Within LAK, CoPdSi2 (space group P21) (+1% biaxial strain in the (001) plane) is found to have a calculated VBM–CBM gap of 0.00 eV.
PbZnS2 (space group R3m) was studied in HSE06@PBE, where its calculated VBM–CBM gap equals 1.35 eV.
AlNbO$_{4}$ (space group P$\bar{1}$, #2) was studied in DFT-LDA, where its calculated VBM–CBM gap equals 2.71 eV.
SnSSe (space group R3m, #160) (-0.8% uniaxial deformation along [1$\bar{1}$00]) was studied in PBE0@PBE, where its calculated VBM–CBM gap equals 1.76 eV. Measurements on SnSSe (alloy, P-3m1) find a band gap of 1.59 eV (nanostructure, diffuse reflectance).
Within PBEsol+U, 2H-CuGaO$_{2}$ (space group P6$_{3}$/mmc, #194) is found to have a calculated VBM–CBM gap of 1.26 eV. As measured, CuGaO2 (delafossite) has an optical gap of 3.6 eV (direct absorption edge).
Within GW (G₀W₀@PBE), hexagonal BN (+1.6% uniaxial deformation along [1$\bar{1}$00]) is found to have a calculated VBM–CBM gap of 4.99 eV. Measurements on unstrained BN (h-BN, P63/mmc) find a band gap of 6.1 eV.
scheelite-type NaO$_{4}$I (space group I4$_{1}$/a, #88) was studied in r²SCAN, where its calculated VBM–CBM gap equals 2.46 eV.
W$_{2}$MoSi$_{6}$ (space group C222, #21) (biaxial ε$_{∥}$ = +2.4%, (100) plane) was studied in r²SCAN (remark: doubtful: so small a gap may close between the k-points), where its calculated VBM–CBM gap equals 0.04 eV.